We ran PBEsol on GeN$_8$Si$_2$Sn$_2$Zr (Pm) and found that its atomic volume is 13.5 Å³/atom. We ran PBE on a neutral Mn vacancy in CaMnCoP2 (I-4m2) (25-atom cell, from the pure elements) (remark: doubtful: it includes the strain energy of another functional's geometry) and found that its formation energy is 0.93 eV. When a (001) slab of MnP-type NiSi (Pnma) (5.5-Å-thick slab) is calculated with r2SCAN, the γ$_{surf}$ is 2.03 J/m^2. When a neutral Cu interstitial ($\mathrm{Cu_{i}}$) in lautite (AsCuS) (Pnma) (24 atoms/cell) is calculated with r2SCAN, the average DOS within approximately ±0.4 eV of the Fermi level is 0.146 states/eV per atom. When a (11-20) slab of Mg$_2$SSe (P3m1) (10.3-Å-thick slab) is calculated with PBE+D3(BJ), the ionization potential is 6.30 eV. When a (111)-oriented slab of CdLi (thickness ≈ 8 Å, In substituted for the outermost Cd) is calculated with PBE+D3(BJ), the average DOS within approximately ±0.2 eV of the Fermi level is 0.433 states/eV per atom. When a (010) slab of Fe$_5$Ni (Cmmm) (7.8-Å-thick slab) is calculated with EAM (force field), the γ$_{surf}$ is 1.49 J/m^2. We ran PBE+D3(BJ) on a (10-10) slab of Al$_2$B$_3$GaN$_3$P$_3$ (P31m) (4.8-Å-thick slab) and found that its theoretical band gap is 1.58 eV. When Ga3Al2P4As (Imm2) is calculated with PBE, the direction-averaged hole mass m$_h$ (harmonic mean) is 0.335 m_0, the Hill-averaged shear modulus G$_H$ is 47.54 GPa, the VRH-averaged elastic modulus E is 118.0 GPa, the VRH Poisson's ratio is 0.241 and the theoretical Vickers hardness (H$_v$, empirical model) is 7.179 GPa. When a substitutional Pb impurity at the Bi site ($\mathrm{Pb_{Bi}}$) in BiN$_2$STa (P-6m2) (1 of 6 replaced) is calculated with PBEsol, the average DOS within approximately ±0.4 eV of the Fermi level is 0.203 states/eV per atom. When a (11-20) slab of NTi$_2$ (R-3m) (4.5-Å-thick slab) is calculated with PBE (remark: doubtful: it includes the strain energy of another functional's geometry), the γ$_{surf}$ is 2.62 J/m^2. We ran r2SCAN on CdGeO$_6$SnZn (R3) and found that its effective mass of electrons is 0.22 m_0. When a (10-10) slab of Al$_2$NbRu$_4$Ti (R-3m) (6.2-Å-thick slab) is calculated with PBEsol, the work function is 4.30 eV. When a (010) slab of HfPtSi$_2$ (Pmn2$_1$) (11.5-Å-thick slab) is calculated with revPBE (remark: doubtful: it includes the strain energy of another functional's geometry), the γ$_{surf}$ is 1.66 J/m^2. When a sheet of CuSe (P4/nmm) (1 layer) is calculated with r2SCAN+D3(BJ), the mean distance to the closest neighbouring atom is 2.418 Å, the out-of-plane distance between the outermost atoms is 3.166 Å and the unit cell dimension a is 3.655 Å. When the (11-20) surface of Cd2SeTe (P3m1) (4.5 Å film) is calculated with r2SCAN, the γ$_{surf}$ is 0.23 J/m^2. When a (001) slab of AlLiSi (P4/nmm) (19.9-Å-thick slab) is calculated with PBEsol, the work function is 3.15 eV. When a 2D sheet of Cl$_4$Cr$_3$InO$_4$ (Pmm2) (1L) is calculated with LDA+U (remark: doubtful), the ionization potential is 6.57 eV. When ThHfPd6 (P63/mmc) is calculated with MACE-MPA-0 (machine-learned potential), the bulk elastic modulus is 165 GPa. We ran TPSS on a neutral Ba vacancy in Ba2CuO3 (Immm) (30-atom cell) and found that its average DOS within approximately ±0.4 eV of the Fermi level is 0.204 states/eV per atom. We ran LDA on a (111) slab of cuprite Cu$_2$O (9.9-Å-thick slab) (remark: doubtful: it includes the strain energy of another functional's geometry) and found that its γ$_{surf}$ is 1.15 J/m^2. We ran rigid-ion Morse (force field) on CuLiO (I4/mmm) and found that its atomic volume is 11.8 Å³/atom. Measurements on it find a volume of 11.50 Å³/atom (diffraction). We ran r2SCAN on TaTi$_2$W$_3$ (P3m1) and found that its formation enthalpy is -0.05 eV/atom. When a (11-20) slab of AgCo (P-6m2) (4.1-Å-thick slab) is calculated with RPBE, the average DOS within approximately ±0.2 eV of the Fermi level is 0.942 states/eV per atom, the spin polarization around the Fermi energy is -64.10 % and the maximum spin magnetic moment on a single atom is 1.946 μ_B.